Al₃BN₄ [P-43m, no. 215] by PBE0@PBE => theoretical band gap 5.27 eV
γ-titanium aluminide [P4/mmm, no. 123] by GGA-PBEsol => electronic DOS in a window of about ±0.2 eV centered on the Fermi energy 0.899 states/eV per atom, mean magnitude of the group velocity on the Fermi surface 3.734 10⁵ m/s
manganese iron arsenide MnFeAs [P-62m, no. 189] by PBE+rVV10L => electronic DOS in a window of about ±0.4 eV centered on the Fermi energy 0.530 states/eV per atom, spin polarisation of the electronic states near the Fermi level -32.72 %, maximum local spin moment 3.053 μB [measured: MnFeAs (tetragonal, P4/nmm): ordered moment = 3.6 μB (for Mn, 290 K)]
cesium magnesium tribromide [P6₃/mmc, no. 194] by GGA-PBE => mass density 3.766 g/cm^3, mean nearest-neighbor separation 2.939 Å, lattice parameter a 7.816 Å, c-axis lattice parameter 6.616 Å, mean interatomic distance between magnesium and its 8 nearest neighbouring atoms 2.850 Å
anhydrite-type NaO₄Cl, (001) slab, slab thickness = 14.2 Å by GGA-PBEsol => electron affinity (EA) 2.13 eV
ordered Ge₀.₁₈₇₅Si₀.₈₁₂₅ [Cm, no. 8], neutral H interstitial, supercell size: 32 atoms, chemical potential limit: Si-rich by GGA-PBE => E_f 1.51 eV
ordered Mg₀.₇₅Zn₀.₂₅S [Pm-3m, no. 221], Ag replacing Zn, sublattice concentration 1/4 by GGA-PBEsol (remark: doubtful) => total magnetization of the cell 0.405 μB, maximum local spin moment 0.064 μB
MnP-type platinum silicide, (001) slab, slab thickness = 6.0 Å by GGA-PBE => surface formation energy 1.41 J/m^2
AgCuBr2 [R3m] by GGA-PBE => bulk modulus K 33 GPa
WSeS [Cm] by HSE06@PBE => theoretical band gap 1.32 eV [measured: WSeS (P3m1): optical gap = 1.89 eV (film, 1 layer, 4 K, reflectance contrast and photoluminescence)]
tungsten vanadium molybdenum oxide WV₂MoO₁₀ [P-4, no. 81], atomically thin sheet, 1L by vdW-DF-C09 => electron affinity (EA) 5.36 eV
NaAlSi [P4/nmm], Ge substituting for Si, 1 in 8 by revTPSS (remark: doubtful: it includes the strain energy of another functional's geometry) => substitutional energy -0.30 eV